Crystal; Symmetry; Method; Remark; Formation energy per atom [eV/atom]; observed
Sc6Zn5Sn; Cmmm; mBEEF; doubtful: it includes the strain energy of another functional's geometry; -0.46; -
BaPbAlBiO6; F-43m; BLYP+D3(BJ); -; -2.06; -
TiTa4C4; I4/m; LAK; doubtful: it includes the strain energy of another functional's geometry; -0.74; -
chalcostibite CuSbS2; Pnma; PET-MAD-S 1.6 (machine-learned potential); -; -0.34; formation enthalpy = -126.9 kJ/mol (powder, 298 K, EMF with a Cu+ solid electrolyte)
Ca3NiAl3Si2; P-62m; PBEsol; -; -0.48; -
ordered In0.125Ga0.875P0.75As0.25; Cm; PBEsol; -; -0.35; -
YRu4As2P10; P1; PBEsol; -; -0.67; -
RhNi3; I4/mmm; r²SCAN; doubtful: it includes the strain energy of another functional's geometry; 0.00; -
W3MoCr2; P4/mmm; r2SCAN+rVV10; -; 0.12; -
MgZn3S3Te; Pm; r2SCAN+D3(BJ); -; -1.04; -
Nb2W3Mo6; C2/m; PET-OMAD-S (machine-learned potential); -; -0.03; -
ScI3; R-3; MACE-MPA-0+D3(BJ) (machine-learned potential); -; -1.62; formation enthalpy = -531.7 kJ/mol (298 K)
SrYCuSTe2; Cmcm; PET-OMat-S+D3(BJ) (machine-learned potential); -; -1.42; -
Ga4AlBN4Bi2; Cm; r²SCAN; -; -0.02; -
HfCoNiGa; F-43m; HSE06; doubtful: it includes the strain energy of another functional's geometry; -0.65; -
calcite-type InBO3; R-3c; PBEsol; -; -2.10; -